{"compound": "Ga3Li", "space_group": "Pm-3m", "system": "-0.8% isotropic strain within the (111) plane", "method": "PBE", "a [Å]": 4.073, "volumetric mass density [g/cm³]": 5.310, "average nearest-neighbor distance ⟨dNN⟩ [Å]": 2.863, "shortest Li–neighbor distance in the first coordination shell [Å]": 2.863, "maximum first-shell bond length around lithium [Å]": 2.897, "lattice strain Δd/d0 of the (111) planes [%]": 0.949}
{"compound": "PbRuAs2", "space_group": "R3m", "system": "under 4 GPa", "method": "PBEsol", "near-Fermi-level density of states (DOS, window half-width ≈ 0.2 eV) [states/eV per atom]": 0.742}
{"compound": "ordered GaTe0.5Se0.5", "space_group": "P-3m1", "system": "uniaxial strain ∥ [0001]: -3.6%", "method": "HSE06", "calculated lowest direct bandgap [eV]": 0.840, "measured": "GaTe0.5Se0.5 (alloy, monoclinic, C2/m): band gap 1.8 eV (nanostructure, photoluminescence)"}
{"compound": "Sc2Ge2Te5", "space_group": "P-3m1", "system": "+2.4% isotropic strain within the (0001) plane", "method": "MS2", "calculated lowest direct bandgap [eV]": 0.690}
{"compound": "WMoN2", "space_group": "P3m1", "system": "P3m1 order with 12% unlike pairs", "method": "rev-vdW-DF2", "average volume per atom [Å³/atom]": 10.1}
{"compound": "ordered W0.5Mo0.5O3", "space_group": "P4/mmm", "system": "under 15 GPa", "method": "SevenNet-l3i5 (machine-learned potential)", "average volume per atom [Å³/atom]": 13.5}
{"compound": "NbAs (niobium arsenide)", "space_group": "I41md", "method": "PBEsol", "bulk elastic modulus [GPa]": 178, "measured": "bulk modulus 180 GPa (tetragonal, high-pressure XRD)"}
{"compound": "layered alpha-lithium aluminate", "method": "GW (G0W0@PBE)", "calculated energy gap [eV]": 9.28}
{"compound": "body-centered cubic silver", "method": "PBEsol", "near-Fermi-level density of states (DOS, window half-width ≈ 0.2 eV) [states/eV per atom]": 0.279, "avg. Fermi velocity vF [10⁵ m/s]": 13.76, "single-crystal elastic constant C11 [GPa]": 108.5, "single-crystal elastic constant C12 [GPa]": 119.4, "single-crystal elastic constant C44 [GPa]": 67.38}
{"compound": "YGa2N3", "space_group": "Immm", "method": "LDA", "calculated lowest direct bandgap [eV]": 0.981}
{"compound": "wurtzite Si0.5Ge0.5", "system": "-1.6% isotropic strain within the (0001) plane", "method": "PBE", "E(ε) − E(0) [meV atom⁻¹]": 6.857, "mean in-plane stress (negative in compression) [GPa]": -3.208}
{"compound": "Cs3NbO8", "space_group": "I-42m", "method": "PBEsol", "single-crystal elastic constant C33 [GPa]": 42.02, "single-crystal elastic constant C44 [GPa]": 8.30, "Poisson's ratio (Voigt–Reuss–Hill average)": 0.327, "longitudinal sound speed in the polycrystalline material [km/s]": 3.156, "shear sound speed (polycrystalline) [km/s]": 1.599, "θD from elastic constants [K]": 201.7}